Formula	Space group	Case	Method	Remark	Result	measured
ordered Ta0.5Nb0.5C	I4_1/amd	-	DFT-HSE06	-	density of states within about 0.2 eV of the Fermi energy 0.276 states/eV per atom	-
AgSnF6	P-1	+3% biaxial strain in the (001) plane	DFT-r2SCAN	doubtful: two programs disagree under PBEsol	a 5.317 Å; unit-cell edge length b 5.321 Å	AgSnF6 (P-1): a = 5.204, b = 5.253, c = 5.632 Å (powder, on the paper's own axes)
RbCd5	P6/mmm	on the lattice of RbAu5	DFT-HSE06	-	theoretical bandgap energy 0.00 eV	-
Al2Ga3P3Se3	Pm	-	MACE-MPA-0 (machine-learned potential)	-	formation energy per atom -0.60 eV atom⁻¹	-
RbSnSb	R3m	-	mBJ	-	hole effective mass m_h* harmonically averaged over directions 0.453 m₀	-
tetragonal AgInSe2	-	-3% uniaxial strain along [110]	HSE03	-	theoretical lowest direct band-gap energy E_dir 0.824 eV	unstrained AgInSe2 (I-42d): band gap 1.2 eV
SrO4I2	Ccce	-	rVV10	-	volume per atom 19.4 A^3/atom	-
Pd4Pt4Ag	I4/mmm	-	rev-vdW-DF2	-	theoretical bandgap energy 0.00 eV	-
Ca4As2ClI	R-3m	-	DFT (LDA)	-	hole effective mass m_h* harmonically averaged over directions 0.537 m₀; G_H 24.42 GPa; VRH Young's modulus 60.58 GPa; elastic stiffness coefficient c11 79.29 GPa; elastic stiffness coefficient c12 24.07 GPa	-
ordered Ga0.75Al0.25P	P-4m2	+1.5% biaxial strain in the (001) plane, other dimensions held	LDA+SOC	-	theoretical bandgap energy 1.38 eV	-
Cu2SnCl6	R3	-	HSE06+D3(BJ)	-	lowest q = 0 optical phonon frequency ν_opt (minus sign if imaginary) 62.03 cm^-1	-
CoS	F-43m	-	DFT-r2SCAN	-	volume per atom 14.9 A^3/atom	CoS (P63/mmc): volume 12.66 Å³/atom (diffraction)
CuAl7	C2/m	-	HISS+SOC	-	density of states within about 0.2 eV of the Fermi energy 0.296 states/eV per atom	-
Cd5PbSSe5	R3	-	DFT-PBEsol	doubtful	average electronic part of the relative permittivity 7.487; isotropically averaged refractive index n(λ → ∞) 2.736	-
LaPtAs	I41md	+3% biaxial strain in the (110) plane, other dimensions held	DFT-PBEsol	without LO-TO splitting	highest phonon wavenumber at q = 0 (without LO–TO splitting) 206 cm^-1	-
Rb2TlInO4	P2/m	+2% biaxial strain in the (010) plane, other dimensions held	WC	-	theoretical lowest direct band-gap energy E_dir 1.197 eV	-